With GGA-PBE, we obtain for ordered BiSbSe1.5Te0.5S [Pm, monoclinic] a computed E_gap of 0.2 eV.
Calculations on the (100) surface of ZrCuSi2 [P4/nmm] (3.7 Å film) with GGA-PBEsol yield a ⟨dNN⟩ of 2.368 angstrom, a film thickness (nucleus to nucleus) of 2.825 angstrom and a closest atom–atom distance of 2.226 angstrom.
Calculations on the (100) surface of GeSi3 [C2] (10.1 Å film, hydrogen-capped) with GGA-PBE yield a computed E_gap of 0.3 eV.
Calculations on a (10-10)-oriented MgScPtSi surface [P63mc, hexagonal] (3.7 Å film) with DFT-LDA yield a N(E) within ~0.2 eV of EF of 1.066 states/eV per atom.
Calculations on substitutional O on the C site (O_C) (next to 6 Nb) in ZrNb3C4 [R-3m, rhombohedral] (1 in 16) with GGA-PBEsol yield an a of 3.185 angstrom, a unit-cell edge length c of 31.16 angstrom, a mean distance between the dopant and its 6 nearest neighbours of 2.332 angstrom and a per-atom volume change ΔV/V0 of 0.104 %.
With PET-OMAD-S (machine-learned potential), we obtain for BaMg2N2 [P2/m] a B0 of 64 GPa.
Calculations on ScRuP [P-62m, hexagonal] with WC yield a N(E) within ~0.4 eV of EF of 0.380 states/eV per atom.
Calculations on Cs2SBr3I3 [R3m, rhombohedral] with GGA-PBEsol yield a formation energy per atom of -0.9 eV per atom.
Calculations on a neutral Cd vacancy (V_Cd) in ordered Cd0.5Hg0.5S [R3m, rhombohedral] (28-atom cell) with HSE yield a computed largest gap near EF of 0.965 eV and a maximum atom-resolved spin moment of 0.119 μB.
With DFT-LDA, we obtain for substitutional Nb on the Ta site (Nb_Ta) in TaWMo [I4mm, tetragonal] (1 in 9) a N(E) within ~0.4 eV of EF of 0.471 states/eV per atom.
Calculations on a neutral N interstitial (N_i) in Hf2CN [R-3m, rhombohedral] (28-atom cell) with GGA-PBE yield a N(E) within ~0.4 eV of EF of 0.205 states/eV per atom.
Calculations on a neutral P vacancy (V_P) in Nowotny–Juza LiZnP (24-atom cell) with r²SCAN yield a computed E_LUMO − E_HOMO of 0.000 eV.
With GGA-PBEsol, we obtain for Li3Ga2 [R-3m, rhombohedral] (remark: doubtful) an a of 4.306 angstrom, a unit-cell edge length c of 13.68 angstrom, a ⟨dNN⟩ of 2.638 angstrom and a closest atom–atom distance of 2.630 angstrom. In experiments on it, a = 4.367, c = 13.896 Å (diffraction).
With PBE+D3(BJ), we obtain for AuAsP2Se7 [C2, monoclinic] a me* of 0.39 m_e.
Calculations on ordered Na0.5Li0.5Ta0.5Nb0.5O3 [Cm, monoclinic] with GGA-PBE yield a volume per atom of 16 Å3/atom.
With DFT-LDA, we obtain for a neutral C interstitial defect (C_i) in NiAl [R-3m, rhombohedral] (32-atom cell, Ni-rich) (remark: doubtful: it includes the strain energy of another functional's geometry) a defect formation enthalpy ΔHf of 1.2 eV.
With PBE+D4, we obtain for Al2CS [R-3m] (remark: doubtful) a N(E) within ~0.2 eV of EF of 0.034 states/eV per atom.
With GGA-PBE, we obtain for substitutional P on the Si site (P_Si) (next to 2 C) in GeSi3C3Sn [Cm, monoclinic] (8.33% P) an a of 11.06 angstrom, a unit cell dimension b of 3.381 angstrom, a unit-cell edge length c of 6.090 angstrom, a mean distance between the dopant and its 2 nearest neighbours of 1.868 angstrom and a per-atom volume change ΔV/V0 of 0.046 %.
With rev-vdW-DF2, we obtain for a freestanding sheet of 4H-NbSe2 [P-6m2, hexagonal] (1 layer) a N(E) within ~0.2 eV of EF of 0.933 states/eV per atom.
Calculations on a (11-20)-oriented PdPtTe2 surface [P-3m1, trigonal] (10.5 Å film) with GGA-PBEsol yield a specific surface energy of 0.6 J/m².
Calculations on substitutional W on the Nb site (W_Nb) in trigonal LiNbO3 (1 in 8) with GGA-PBEsol (remark: doubtful) yield a total spin magnetic moment of the cell of 0.333 μB and a maximum atom-resolved spin moment of 0.131 μB.
With MACE-MPA-0 (machine-learned potential), we obtain for FeCoPt2 [Pmmm, orthorhombic] a Voigt–Reuss–Hill shear modulus of 95.41 GPa, a modulus of elasticity (Hill average) of 249.3 GPa, a Poisson's ratio (Voigt–Reuss–Hill average) of 0.306, a vL (polycrystal) of 4.749 km/s, a polycrystalline transverse sound velocity of 2.509 km/s and a θD^el of 347.9 K.
With GGA-PBEsol, we obtain for a (11-20)-oriented ScAgS2 surface [R3m, rhombohedral] (3.7 Å film) a CBM depth below vacuum of 3.9 eV.
Calculations on AgCuAl3 [P3m1] with EAM (force field) yield an elastic constant C11 of 55.10 GPa, an elastic constant C12 of 94.14 GPa, an elastic constant C13 of 60.58 GPa, an elastic constant C33 of 120.0 GPa and an elastic constant C44 of 5.38 GPa.
With GGA-PBE, we obtain for diamond cubic Si a volume per atom of 20 Å3/atom. Experiment gives it a volume of 20.02 Å³/atom (diffraction).
With GGA-PBEsol, we obtain for O substituting for P in ZrRuP [Pnma] (12.5% O) a N(E) within ~0.4 eV of EF of 0.583 states/eV per atom.
With GGA-PBEsol, we obtain for the (11-20) surface of CdHgZn2S4 [P3m1] (9.8 Å film) a CBM depth below vacuum of 4.2 eV.
Calculations on Ag substituting for Ru in LaRu2Si2 [I4/mmm] (1 in 10) with PET-OMAD-S (machine-learned potential) yield a ΔE_sub of 1.2 eV.
Calculations on GaBAs2 [P3m1] with revTPSS yield a N(E) within ~0.4 eV of EF of 0.070 states/eV per atom.
Calculations on a (010)-oriented TaW surface [Cmmm, orthorhombic] (11.5 Å film) with GGA-PBE yield a N(E) within ~0.2 eV of EF of 0.839 states/eV per atom.
Calculations on zabuyelite (Li2CO3) [C2/c, monoclinic] with optB88-vdW yield a computed E_gap of 5.1 eV. When it is measured, the optical gap is 7.5 eV (roughly, between 7.1 and 7.6 eV by the onset's assumed shape, at 295 K, by reflection electron energy loss spectroscopy).
With rev-vdW-DF2, we obtain for a freestanding sheet of ordered GeS0.25Se0.25Te0.5 [Pm, monoclinic] (1 layer) a formation energy per atom of -0.1 eV per atom.